Computed values

formula	space group	case	experiment	theory	remark	result
Ca4P2O	I4/mmm	-	-	DFT-PBE	-	volume 22 Å^3/atom
lanthanum bismuth ruthenium oxide LaBiRu₂O₆	P4/mmm	-	-	DFT-PBEsol	-	N(E) within ~0.2 eV of E_F 0.804 states/eV per atom; degree of spin polarisation around E_F -24.00 %; max. atomic spin moment m_s 0.354 μB
PbZrSrBaO₆	Pmm2	-	-	DFT-r2SCAN	doubtful	harmonic mean of the directional hole effective masses 1.253 m_e
rubidium bromide	Pm-3m	(001)-plane biaxial strain: -2%	unstrained RbBr (rocksalt, Fm-3m): band gap 7.4 eV	DFT-r2SCAN	-	theoretical band gap E_g 5.2 eV
Ge2SiN4	Pm	+2% uniaxial strain along [010]	-	DFT (LDA)	-	σ_uniaxial (tensile > 0) 8.006 GPa
lithium beryllium tin germanide LiBe₂SnGe	P4/nmm	-	-	PET-OMAD-S (machine-learned potential)	-	elastic modulus C44 15.84 GPa
BiSrO₂I	Cmcm	-1% axial strain in the [100] direction	-	HSE06@PBE	-	theoretical direct gap E_g,dir 4.268 eV
In₂Zn₃Si₃N₈	Pm	-1% axial strain in the [100] direction	-	DFT (LDA)	-	electron effective mass m* 0.26 m_e
ordered CoNiGe₀.₅Si₁.₅	Pm	-	-	SevenNet-l3i5 (machine-learned potential)	doubtful: it relaxed to a cell whose proportions differ from the given one's by over 8%	volume 12 Å^3/atom
ordered HfS₁.₂Se₀.₈	Cm	(001) plane strained biaxially by -3%, remaining dimensions unchanged	unstrained HfS1.2Se0.8 (alloy, CdI2-type layered hexagonal, P-3m1): band gap 1.66 eV (300 K, optical absorption)	rev-vdW-DF2	-	theoretical band gap E_g 0.2 eV
Ti-Ir-Pb compound TiIrPb	P-62m	at a pressure of 2 GPa	-	DFT-PBEsol	-	volume 18 Å^3/atom
titanium niobium carbide TiNbC₂	P4/mmm	-	-	revPBE	-	volume 11 Å^3/atom
T2-Ta5B2Si	I4/mcm	-	-	DFT (LDA)	doubtful: it includes the strain energy of another functional's geometry	formation energy -0.7 eV atom⁻¹
Si₃N₂P₂	P2₁/m	keeping the Ge₃N₂P₂ lattice	-	DFT-PBEsol	without LO-TO splitting	highest phonon wavenumber at q = 0 (without LO–TO splitting) 877 cm^-1
WTa₂CN₂	Pm	+2.4% axial strain in the [001] direction	-	DFT-r2SCAN	-	N(E) within ~0.2 eV of E_F 0.134 states/eV per atom; strain energy E_s 8.518 meV per atom; σ_uniaxial (tensile > 0) 10.16 GPa
tetragonal hafnium oxide	-	(001) plane strained biaxially by +2%, remaining dimensions unchanged	unstrained HfO2 (amorphous): band gap 5.7 eV (electron energy loss spectroscopy)	GW (G0W0 from PBE)	-	theoretical band gap E_g 5.8 eV
ordered W₀.₅Mo₀.₅S₂	-	two-dimensional crystal	-	DFT-PBEsol	-	formation energy -0.8 eV atom⁻¹
magnesium zinc oxide MgZn₂O₃	Cm	-	-	DFT-PBEsol	-	lattice constant a 5.590 Å; unit cell dimension b 9.680 Å; unit-cell parameter c 5.575 Å; volumetric mass density 4.744 g/cm3; mean NN distance 1.969 Å; conventional-cell β 109.5 degrees
Pt-Li-In compound Pt₂LiIn	P4/mmm	-	-	MACE-MPA-0 (machine-learned potential)	-	VRH shear modulus G 54.32 GPa; modulus of elasticity (Hill average) 142.3 GPa; elastic modulus C11 186.2 GPa; elastic modulus C12 99.84 GPa; elastic modulus C13 98.75 GPa; elastic modulus C33 160.7 GPa
ordered Mg₀.₅Zn₀.₅S₀.₅Se₀.₅	P3m1	(0001) plane strained biaxially by +2.4%, remaining dimensions unchanged	-	DFT-PBEsol	-	lowest zone-center optical phonon frequency (negative if imaginary) 70.56 cm^-1; average high-frequency dielectric constant 5.568; directionally averaged long-wavelength refractive index 2.360
lead tin mercury sulfide PbSnHgS₃	I4mm	-	-	DFT-PBEsol	-	theoretical band gap E_g 0.0 eV
tungsten vanadium sulfide WVS₄	P-6m2	-	-	PBE+D3(BJ)	-	volume 17 Å^3/atom
silica	Cc	at a pressure of 2 GPa	SiO2 (Cc) at ambient pressure: volume 14.65 Å³/atom (diffraction)	non-SCC DFTB (tight binding)	-	volume 13 Å^3/atom
FeRbPO₄	P2₁	-	-	PBE+U	-	formation energy -2.4 eV atom⁻¹